First-principles data

| Crystal | Symmetry | Case | lab value | Theory | Superconducting transition temperature from isotropic Eliashberg theory [K] |
|---|---|---|---|---|---|
| Ti$_{2}$ScN$_{2}$ | #71 | - | - | isotropic Eliashberg theory in r2SCAN | 3.6 |
| NbThC$_{2}$ | #166 | - | - | isotropic Eliashberg theory in PBEsol | 4.6 |
| La$_{4}$P$_{2}$Br$_{3}$ | #164 | - | - | isotropic Eliashberg theory in PBEsol | 0.3 |
| Ti$_{2}$Sc$_{2}$N$_{3}$ | #166 | spin-orbit: if heavy | - | isotropic Eliashberg theory in r2SCAN | 0.2 |
| orthorhombic PtGe | - | - | superconducting temperature 0.4 K | isotropic Eliashberg theory in PBEsol | 0.0 |
| La$_{2}$SeCl$_{2}$ | #166 | - | - | isotropic Eliashberg theory in PBEsol | 0.0 |
| Ag$_{3}$Ba$_{4}$Li | #25 | - | - | isotropic Eliashberg theory in r2SCAN | 0.0 |
| Ni$_{4}$Si | #87 | - | - | isotropic Eliashberg theory in r2SCAN | 0.0 |
| LiNiBe4 | F-43m | - | - | isotropic Eliashberg theory in PBEsol | 2.7 |
| InNi$_{2}$Sc$_{4}$Si$_{4}$ | #12 | - | - | isotropic Eliashberg theory in PBEsol | 0.0 |
| TiCu$_{3}$Se$_{4}$ | #215 | - | - | isotropic Eliashberg theory in r2SCAN | 1.5 |
| WMo5 | Cmmm | - | - | isotropic Eliashberg theory in r2SCAN | 0.3 |